crystal; symmetry; case; experiment; functional; remark; result
VSe2; P-3m1; -; a = 3.361, c = 6.101 Å (X-ray diffraction); PBE+D3(BJ); -; "cell parameter a 3.303 Å; cell length c 5.977 Å"
WTeSe; -; freestanding sheet; -; LDA; doubtful; work function φ 4.73 eV
Bi3SbTe6; Cm; freestanding sheet, thickness 1 layer; -; PBE+D4; -; cleaving energy 0.46 J m⁻²
Li2CuO2; Immm; -; ordered moment = 0.96 μB (orthorhombic Immm, for Cu, powder neutron diffraction); PBE0; -; "theoretical highest occupied to lowest unoccupied eigenvalue gap 3.694 eV; maximum local spin moment 0.667 Bohr magnetons"
12R-PbI2; R-3m; sheet, 3 layers; PbI2 (P63mc): optical gap = 2.58 eV (nanostructure, 3 layers, 3 nm, 4 K, exciton photoluminescence peak wavelength); PBE+D3(BJ); -; theoretical minimum direct band gap 2.362 eV
Hg3Zn2SeTe4; Cm; (010) facet, t_film = 9.0 Å; -; Stillinger-Weber (force field); -; specific surface energy 0.53 J m⁻²
Cd3ZnSeSTe2; Cm; -; -; PET-MAD-S 1.6 (machine-learned potential); -; "Hill-averaged shear modulus G_H 16.87 GPa; aggregate Young's modulus Y (VRH) 45.17 GPa; largest normal-mode wavenumber at the simulation cell's Brillouin-zone center 253.9 cm⁻¹; Cd3ZnSe2Te2–Cd3ZnS2Te2 mixing energy (Cmm2 endmembers as reference) 1.160 meV atom⁻¹; ν_VRH 0.339; polycrystalline longitudinal sound velocity 3.563 km/s"
W2SSe3; Pmn21; neutral W vacancy (next to 3 S and 3 Se), 24-atom cell; -; HSE06; -; "theoretical max. energy gap near E_F 0.314 eV; theoretical highest occupied to lowest unoccupied eigenvalue gap 0.314 eV"
InGaSSe; R3m; -; -; WC; -; electron effective mass 0.12 mₑ
ZrWSi; P-62m; -; -; r2SCAN; doubtful: it includes the strain energy of another functional's geometry; formation energy from the elements -0.55 eV atom⁻¹
SnBiSbTe4; R3m; -; -; HSE06; -; theoretical energy band gap 0.49 eV
2H-WSSe; P63mc; sheet, 1 layer; -; HSE06@PBE; doubtful; CBM depth below vacuum 3.00 eV
InSb; P3m1; neutral In-on-Sb antisite, 36-atom cell, Sb-rich; -; MACE-MPA-0 (machine-learned potential); -; energy of formation 1.06 eV
FeSi-type PtAl; -; Ga replacing Al, x_Ga = 6.25%; -; PBE; doubtful; DOS within ~0.4 eV of E_F 0.181 states/eV per atom
In2TeSe; P6_3mc; freestanding sheet, thickness 1 layer; -; rev-vdW-DF2; -; formation energy from the elements -0.31 eV atom⁻¹
Li4Na2HgPb; P4/mmm; -; -; AM05; -; DOS within ~0.4 eV of E_F 0.395 states/eV per atom
HfSiC2; R3m; (11-20) facet, t_film = 6.6 Å; -; PBEsol; -; ionization potential (IP) 3.86 eV
Cd2SSe; P3m1; (11-20) facet, t_film = 6.3 Å; -; PBEsol; -; CBM depth below vacuum 4.07 eV
WS3; P4/ncc; freestanding sheet, layer count 3; -; HSE06@PBE; -; CBM depth below vacuum 4.38 eV
Sb4Se3Te3; Pm; -; Sb2Se1.5Te1.5 (alloy): optical gap = 0.09 eV (optical properties); GLLB-SC; -; theoretical energy band gap 0.60 eV
BaSrZr2O6; Fm-3m; -; -; MS2; doubtful: it includes the strain energy of another functional's geometry; BaZrO3–SrZrO3 mixing energy (Pm-3m endmembers as reference) 3.055 meV atom⁻¹
ScGe2SbSe5; P3m1; -; -; rSCAN; -; theoretical minimum direct band gap 0.759 eV
Hf2CrN3; P-3m1; -; -; PET-OMat-S (machine-learned potential); -; formation energy from the elements -1.36 eV atom⁻¹
Ba6SiGeO10; I-42m; -; -; PBE; doubtful; directionally averaged hole effective mass (harmonic mean) 1.132 mₑ
CsCdBr3; P63/mmc; Sb substituting for Cd, 1 in 6; -; PBEsol; doubtful: the moment doesn't fit the electron count, so bands are partly filled on this k-mesh; "total magnetization of the cell 0.749 Bohr magnetons; maximum local spin moment 0.230 Bohr magnetons"
BaCuSbF; P4/nmm; -; -; PBE; -; DOS within ~0.2 eV of E_F 0.361 states/eV per atom
ZrSn2GeSi2N8; Pm; -; -; PET-OMat-S (machine-learned potential); doubtful: the cell and its end members may not have kept one structure; Sn3GeSi2N8–Zr3GeSi2N8 mixing energy (Pm endmembers as reference) 12.33 meV atom⁻¹
Co; -; thin (001)-oriented layer, film thickness ~10 Å; -; PBEsol; -; "cell parameter a 2.451 Å; average nearest-neighbor distance ⟨d_NN⟩ 2.418 Å; z_max − z_min of the atomic positions 8.576 Å"
MgCdSe2; P6_3mc; -; -; HSE06@PBE; -; theoretical minimum direct band gap 2.071 eV
W3MoS6Te2; Pm; -; -; r²SCAN+D3(BJ); -; mean separation ⟨d⟩ between sulfur and its 3 closest neighbors 2.410 Å
GeSb2SeTe3; R3m; neutral Li interstitial, 28-atom cell, from the pure elements; -; PET-OMat-S (machine-learned potential); doubtful: it includes the strain energy of another functional's geometry; energy of formation -0.91 eV
GeSi2; C2/m; (001) facet, H-capped slab of thickness 22.5 Å; -; PBE; -; excess energy per unit surface area vs. the bulk and free H2 molecules 0.369 J m⁻²